Formula & Symmetry & System & lab value & Theory & Remark & Result \\
\hline
BaPtAl$_2$ & R3m & point defect v$_{Al}^{0}$ (site 1 of 2), 32-atom simulation cell & - & r2SCAN+SOC & - & density of electronic states g(E) within roughly 0.4 eV on either side of the Fermi level 0.616 states/eV per atom \\
Ta5W2VC8 & Cm & neutral C vacancy (next to 6 Ta), 48-atom cell & - & r2SCAN+SOC & - & density of electronic states g(E) within roughly 0.4 eV on either side of the Fermi level 0.350 states/eV per atom \\
Nb$_{14}$WRh & Cmmm & point defect v$_{Nb}^{0}$ (site 2 of 6), 32-atom simulation cell & - & r2SCAN+SOC & - & density of electronic states g(E) within roughly 0.4 eV on either side of the Fermi level 1.027 states/eV per atom \\
TiMoCN & P-3m1 & - & - & OFR2 & - & density of electronic states g(E) within roughly 0.4 eV on either side of the Fermi level 0.507 states/eV per atom \\
MgYScAl & F$\bar{4}$3m & - & - & SCAN & - & density of electronic states g(E) within roughly 0.4 eV on either side of the Fermi level 0.610 states/eV per atom \\
AlB2-type niobium diboride & - & point defect Ru$_{Nb}$, 12.5% Ru-doped & - & GAM & doubtful & density of electronic states g(E) within roughly 0.4 eV on either side of the Fermi level 0.348 states/eV per atom \\
Cu$_2$AlS$_3$ & Cm & - & - & AM05 & - & density of electronic states g(E) within roughly 0.4 eV on either side of the Fermi level 0.535 states/eV per atom \\
Ta$_3$W$_4$Mo & R3 & point defect v$_{Mo}^{0}$, 32-atom simulation cell & - & r2SCAN+rVV10 & - & density of electronic states g(E) within roughly 0.4 eV on either side of the Fermi level 0.714 states/eV per atom \\
Au$_2$CuSn$_3$ & Cmcm & point defect Pt$_{Au}$, 25% Pt-doped & - & r2SCAN & - & density of electronic states g(E) within roughly 0.4 eV on either side of the Fermi level 0.360 states/eV per atom \\
TiMo2Al2 & P4/mbm & - & - & r2SCAN+SOC & - & density of electronic states g(E) within roughly 0.4 eV on either side of the Fermi level 0.363 states/eV per atom \\
K3ZrNb2O9 & P-3m1 & - & - & HISS & - & density of electronic states g(E) within roughly 0.4 eV on either side of the Fermi level 0.326 states/eV per atom \\
LaIr$_2$PdAl$_4$ & R$\bar{3}$m & point defect Cd$_{Al}$ (13-fold site), sublattice concentration 1/16 & - & HSE06 & - & density of electronic states g(E) within roughly 0.4 eV on either side of the Fermi level 0.300 states/eV per atom \\
Fe$_2$Pd$_9$Bi & P4/mmm & - & - & r2SCAN+rVV10 & - & density of electronic states g(E) within roughly 0.4 eV on either side of the Fermi level 0.657 states/eV per atom; near-E$_F$ spin polarization -39.97 %; highest spin moment of any atom 3.652 μ_B \\
Sc$_2$WRh$_9$ & P4/mmm & point defect Nb$_{W}$, sublattice concentration 1/4 & - & r2SCAN+SOC & - & density of electronic states g(E) within roughly 0.4 eV on either side of the Fermi level 0.829 states/eV per atom \\
TiCu$_2$Al & Fm$\bar{3}$m & - & - & SCAN & - & density of electronic states g(E) within roughly 0.4 eV on either side of the Fermi level 0.388 states/eV per atom \\
SrMgPt$_2$Zn & I$\bar{4}$m2 & point defect Zn$_{Pt}^{0}$, 25-atom simulation cell & - & HSE06 & - & density of electronic states g(E) within roughly 0.4 eV on either side of the Fermi level 0.317 states/eV per atom \\
Mn2Co3CuNi2 & Fmmm & - & - & BEEF-vdW & - & density of electronic states g(E) within roughly 0.4 eV on either side of the Fermi level 1.216 states/eV per atom; near-E$_F$ spin polarization -32.31 %; highest spin moment of any atom 3.241 μ_B \\
NbIr & Pmma & point defect Mg$_{Nb}$ (site 2 of 2), sublattice concentration 1/12 & - & LDA & - & density of electronic states g(E) within roughly 0.4 eV on either side of the Fermi level 0.744 states/eV per atom \\
Fe5Al3 & Im-3m & neutral Fe vacancy (next to 8 Fe), 32-atom cell & - & LDA & - & density of electronic states g(E) within roughly 0.4 eV on either side of the Fermi level 1.073 states/eV per atom; near-E$_F$ spin polarization -32.30 %; net spin magnetisation per cell 25.48 μ_B; highest spin moment of any atom 2.319 μ_B \\
CaLa3Te4 & P63/mmc & neutral La interstitial, 64-atom cell & - & v2-sregTM & - & density of electronic states g(E) within roughly 0.4 eV on either side of the Fermi level 0.633 states/eV per atom \\
YHfCu$_{10}$ & Pmmm & point defect Hf$_{Cu}^{0}$ (site 3 of 5), 24-atom simulation cell & - & MGGAC & - & density of electronic states g(E) within roughly 0.4 eV on either side of the Fermi level 0.536 states/eV per atom \\
Mn$_5$Fe$_5$Ga$_2$ & C2/m & point defect Mo$_{Fe}$ (next to 3 Fe, 3 Ga and 6 Mn), 20% Mo-doped & - & PBEsol & doubtful & density of electronic states g(E) within roughly 0.4 eV on either side of the Fermi level 0.998 states/eV per atom; near-E$_F$ spin polarization 11.17 %; net spin magnetisation per cell 6.31 μ_B; highest spin moment of any atom 1.831 μ_B \\
Sr$_2$AuZn$_3$ & Fmmm & point defect v$_{Sr}^{0}$ (next to 4 Au and 8 Zn), 36-atom simulation cell & - & vdW-DF2 & - & density of electronic states g(E) within roughly 0.4 eV on either side of the Fermi level 0.620 states/eV per atom \\
Rh$_3$Cu$_5$ & R$\bar{3}$m & point defect v$_{Rh}^{0}$, 32-atom simulation cell & - & vdW-DF-C09 & - & density of electronic states g(E) within roughly 0.4 eV on either side of the Fermi level 0.872 states/eV per atom \\
phi-AgIn$_2$ & I4/mcm & point defect Lu$_{In}$, sublattice concentration 1/16 & - & r2SCAN+SOC & - & density of electronic states g(E) within roughly 0.4 eV on either side of the Fermi level 0.369 states/eV per atom \\
ZrPd$_2$Cu & Pmmn & point defect Hf$_{Zr}$, sublattice concentration 1/8 & - & r2SCAN & - & density of electronic states g(E) within roughly 0.4 eV on either side of the Fermi level 0.405 states/eV per atom \\
NbCoAl & I4mm & point defect Ta$_{Nb}$, sublattice concentration 1/9 & - & HSE06 & - & density of electronic states g(E) within roughly 0.4 eV on either side of the Fermi level 0.338 states/eV per atom; near-E$_F$ spin polarization -5.59 %; net spin magnetisation per cell 15.2 μ_B; highest spin moment of any atom 1.783 μ_B \\
HfZr4Zn3 & P4/mmm & Ta substituting for Zr (next to 4 Hf, 4 Zn and 4 Zr), 1 in 16 & - & optB88-vdW & doubtful: the cell may not be fully relaxed & density of electronic states g(E) within roughly 0.4 eV on either side of the Fermi level 0.849 states/eV per atom \\
ordered LaGa$_{0.5}$Al$_{0.5}$Si$_{2}$ & Amm2, no. 38 & - & - & PBEsol & - & density of electronic states g(E) within roughly 0.4 eV on either side of the Fermi level 0.467 states/eV per atom; maximum phonon frequency at Γ (simulation cell) 333.1 cm⁻¹ \\
hcp cobalt metal & P6$_3$/mmc & - & ordered moment = 1.71 μB (powder, for Co) & rVV10 & - & density of electronic states g(E) within roughly 0.4 eV on either side of the Fermi level 1.065 states/eV per atom; near-E$_F$ spin polarization -37.28 %; highest spin moment of any atom 1.554 μ_B \\
HfTiCu$_2$Si$_4$ & P4mm & - & - & r2SCAN & - & density of electronic states g(E) within roughly 0.4 eV on either side of the Fermi level 0.376 states/eV per atom \\
Sc4AsBi3 & Cmmm & neutral Bi vacancy (site 2 of 2), 32-atom cell & - & HSE06 & - & density of electronic states g(E) within roughly 0.4 eV on either side of the Fermi level 0.196 states/eV per atom \\